Simulation summary

C12H8AgN5O3 (space group C2), at p = 1.5 GPa by r2SCAN+rVV10 => volume 10 Å³ per atom [measured: C12H8AgN5O3 (C2) at ambient pressure: volume 11.46 Å³/atom (293 K, diffraction)]